MgCrF6 (space group R-3) (transition: Curie) was studied in HSE06 fit to orders, Monte Carlo, where its Curie temperature TC from exchange parameters fitted to HSE06 energies of magnetic configurations equals 2 K. As measured, Lu2V2O7 (Fd-3m) has a Curie temperature of 72 K (by low-field magnetisation measurements, on a polycrystal). pyrochlore Lu₂V₂O₇ was studied in HSE06 fit to orders, Monte Carlo, where its Curie temperature TC from exchange parameters fitted to HSE06 energies of magnetic configurations equals 36 K.